BaSrZnP2 in Cmc21 by PBE0 => calculated band gap 2.0 eV
OSiSr3 in No. 74, +1% biaxial strain in the (100) plane by r2SCANh => calculated band gap 0.8 eV [lab value: unstrained OSiSr3 (Pnma): band gap 0.84 eV (powder, diffuse reflectance)]
B2NP, sheet by DFT (LDA) => calculated band gap 1.7 eV
Ag7Cu3 in No. 12 by DFT-r2SCAN => calculated band gap 0.0 eV
CdCeCu2 in No. 194 by MS1 => calculated band gap 0.0 eV
Hg2S6SnZn3 in No. 1, -2.4% uniaxial strain along [100] by DFT-r2SCAN => calculated band gap 0.8 eV
F2GeH3NOS in No. 2, at 0.5 GPa by HSE06+D3 => calculated band gap 7.0 eV
BaO6SrTi2 in No. 99, +1.6% biaxial strain in the (001) plane by WC => calculated band gap 1.8 eV [lab value: Ba0.5Sr0.5TiO3 (alloy, Pm-3m): optical gap 3.05 eV (film, spin-coated at 5500 rpm on Si, annealed at 850 C, Tauc plot from reflectance)]
AsScTi2 in No. 63, on the lattice of ScZr2As by PBEsol+DMFT => calculated band gap 0.0 eV
Na2LiSbSe4 in I-4 by r2SCANh => calculated band gap 2.1 eV
TeTi2 in No. 63 by PBEsol+DMFT => calculated band gap 0.0 eV
Ga2MnO8Sb in No. 65, at 10 GPa by DFT-r2SCAN => calculated band gap 0.0 eV